Lattice constant a, by material and method

hexagonal CrSi2: calculated: DFT-PBEsol 4.367 Å; DFT-PBE 4.405 Å; DFT (r2SCAN) 4.366 Å | measured: 4.42 Å (γ hP9); 4.428 Å (hexagonal C40)
Na2Au (I4/mcm): calculated: DFT-PBE 7.374 Å; DFT (LDA) 7.111 Å; DFT-PBEsol 7.28 Å | measured: 7.415 Å (C16); 7.417 Å (CuAl2 type); 7.4 Å (CuAl2 type (C16))
MgTmSn (I4/mmm): calculated: DFT-PBEsol 4.37 Å | measured: 4.332 Å (powder X-ray diffraction)
YbBi2O4Cl (P4/mmm): calculated: DFT-PBE 3.899 Å; DFT (r2SCAN) 3.861 Å | measured: 3.827 Å (diffraction); 3.82 Å (tetragonal P4/mmm, 30 K, time-of-flight neutron powder diffraction)
elpasolite Rb2NaCuF6: calculated: DFT (r2SCAN) 8.345 Å; DFT-PBEsol 8.388 Å | measured: 8.368 Å (cubic elpasolite)
C14 Laves phase NbFe2: calculated: PBE0 4.961 Å; DFT (r2SCAN) 4.884 Å; DFT-PBE 4.793 Å | measured: 4.837 Å (MgZn2 type, X-ray diffraction)
SrPd2Ge2 (I4/mmm): calculated: DFT-PBE 4.451 Å; DFT-PBEsol 4.36 Å; DFT (r2SCAN) 4.399 Å | measured: 4.42 Å (ThCr2Si2 type, X-ray powder diffraction); 4.422 Å (ThCr2Si2 type, polycrystal, powder X-ray diffraction); 4.409 Å (X-ray diffraction)
CdRh2O4 (Fd-3m): calculated: DFT-PBE 8.892 Å; DFT-PBEsol 8.768 Å; DFT (r2SCAN) 8.815 Å | measured: 8.781 Å (spinel); 8.73 Å (powder, diffraction); 8.722 Å (powder, experimental value quoted from earlier work)
Ba2CaB6O12 (R-3): calculated: hybrid DFT (HSE06) 7.168 Å | measured: 7.17 Å; 7.165 Å (diffraction structure determination)
lawrencite (FeCl2) (R-3m): calculated: DFT-PBE 3.532 Å; PBE0 3.61 Å; DFT (LDA) 3.367 Å | measured: 3.593 Å (lawrencite, rhombohedral); 3.58 Å (CdCl2 type, X-ray powder diffraction); 3.579 Å (CdCl2 type); 3.6 Å
Co4Zr4Ge7 (I4/mmm): calculated: DFT-PBE 13.27 Å | measured: 13.228 Å (V-phase)
LuCu4Au (F-43m): calculated: DFT (r2SCAN) 6.999 Å | measured: 7.051 Å (polycrystal, 295 K, powder X-ray diffraction); 7.037 Å (powder XRD)